First-principles data

According to AM05, RbIn3I4 [Cmmm] has a bulk modulus of 14 GPa.

According to DFT (PBEsol), InSc2Al4N7 [R3m] has a hole mass (harmonic mean over directions) of 0.721 m_e.

According to AM05, Cd3PdGa3Sn2 [P-62m] (remark: doubtful) has a density of states within about 0.2 eV of the Fermi level of 0.370 states/eV per atom.

At the DFT (PBEsol) level, NbMoN2 [P-3m1] shows a volume of 10.2 Å³/atom.

At the rVV10 level, C18H12N2O2 [C2] (remark: doubtful: the cell isn't fully relaxed) shows a volume of 9.8 Å³/atom.

At the vdW-DF-C09 level, AgIn2LaBi2 [P-3m1] shows a calculated band gap of 0.00 eV.

According to r2SCAN meta-GGA, Co4AuSn5 [P4/mmm] has a density of 10.11 g/cm³, a mean distance to the nearest neighbour of 2.748 Å, a lattice constant a of 3.124 Å, a lattice constant c of 17.28 Å and a mean distance from the Sn site to its first shell of neighbours of 2.727 Å.

According to HSE06+D3, Bi2Se2Te [R3m] (+3% (0001) biaxial strain) has a strain normal to the (0001) plane of -3.289 %.

At the GLLB-SC level, KLiNb2S6 [R3] (+1% (10-10) biaxial strain) shows a hole mass (harmonic mean over directions) of 0.865 m_e.

At the PBEsol+D3(BJ) level, HgGaBr4 [P-1] (+1.5% (001) biaxial strain) shows a calculated smallest direct gap of 2.479 eV.

At the DFT-LDA level, Li3N (trilithium nitride) [Pm-3m] shows a shear modulus (Hill average) of 26.11 GPa, a Young's modulus (Hill average) of 65.86 GPa, an elastic constant C11 of 124.9 GPa, an elastic constant C12 of 6.42 GPa and an elastic constant C44 of 13.98 GPa.

At the DFT (PBEsol) level, CsKPdSe2 [Imm2] shows a calculated band gap of 0.79 eV.

According to DFT (PBEsol), In2AsP [P4/mmm] (applied [001]–[110] shear of +1.5%) (remark: doubtful: the k-mesh, or the interpolation on it, may be too coarse) has an energy relative to the unstrained cell of 0.199 meV/atom and a shear stress of 0.279 GPa.

At the r²SCAN-L level, Sr2CoBiO6 [I4/m] shows a density of states within about 0.2 eV of the Fermi level of 0.454 states/eV per atom and a largest spin moment on one atom of 0.006 μB.

At the MACE-MPA-0 (machine-learned potential) level, Co2PdPt4 [I4mm] shows a volume of 14.4 Å³/atom.

According to DFT (PBEsol), Hf4MnFe3 [P4/mmm] has a volume of 14.8 Å³/atom.

At the evGW@r²SCAN level, Al6PAs2Sb3 [P1] (at the lattice parameters of Ga6PAs2Sb3) shows a calculated band gap of 1.40 eV.

At the PBEsol+D3(BJ) level, H3PS4 [Cm] shows a calculated band gap of 2.61 eV.

According to r2SCAN meta-GGA, In6PAs5 [C222] (+3% (100) biaxial strain) has a longest distance from In to its first shell of neighbours of 2.669 Å and a strain normal to the (100) plane of -3.320 %.

At the DFT (PBEsol) level, YScAu2Si2 [P3m1] (at 12 GPa) shows a volume of 16.9 Å³/atom.

At the DFT-LDA level, Tl2LiMnH6 [P-3m1] (under 6 GPa pressure) shows a density of states within about 0.2 eV of the Fermi level of 0.341 states/eV per atom, a spin polarisation near the Fermi level of -41.78 %, a largest spin moment on one atom of 1.234 μB, a magnetocrystalline anisotropy (positive for an easy axis) of -0.037 meV/atom, a magnetocrystalline anisotropy per volume (positive for an easy axis) of -0.653 MJ/m³ and an orbital moment of the most magnetic element of 0.006 μB.

According to DFT (PBEsol), Li2MgC2O6 [R-3] (remark: without LO-TO splitting) has a highest zone-center phonon frequency of 1432 cm-1.

According to r2SCAN meta-GGA, Ag2F3 [R-3c] (started as R-3) (remark: doubtful) has a lattice constant c of 13.72 Å.

At the PBEsol+DMFT level, W2MoCrN4 [P-6m2] shows a largest lasting moment of a d shell in the paramagnet of 0.803 μB, a largest instantaneous moment of a d shell of 2.067 μB and a mass enhancement of the quasiparticles of 1.427.

At the r2SCAN meta-GGA level, NbPd2Al [P63/mmc] shows a volume of 16.1 Å³/atom.

At the DFT (PBEsol) level, MnRu2PtNi4 [P4/mmm] shows a formation energy of 0.08 eV/atom.

In the lab, unstrained NpSn3 (Pm-3m) shows a volume of 24.77 Å³/atom (diffraction). According to r2SCAN meta-GGA, NpSn3 [Pm-3m] (+1.5% (001) biaxial strain) has a volume of 26.2 Å³/atom.

At the HSE06 hybrid DFT level, In3As2Sb [Immm] (remark: without LO-TO splitting) shows a highest zone-center phonon frequency of 165 cm-1.

At the HSE06 hybrid DFT level, FeCo3Pt [P21/m] shows a net magnetic moment of 1.92 μB/atom.

At the PET-OMat-S (machine-learned potential) level, V2CrSi6 [C222] (+1% (100) biaxial strain) shows an energy relative to the unstrained cell of 3.180 meV/atom and a mean in-plane stress, positive in tension of 4.060 GPa.

According to DFT-LDA, CsOsF6 (caesium hexafluoroosmate(V)) [R-3m] (remark: doubtful) has a hole mass (harmonic mean over directions) of 7.991 m_e.

At the HSEsol level, Ta6GaAl [P-6m2] shows a density of states within about 0.2 eV of the Fermi level of 0.906 states/eV per atom.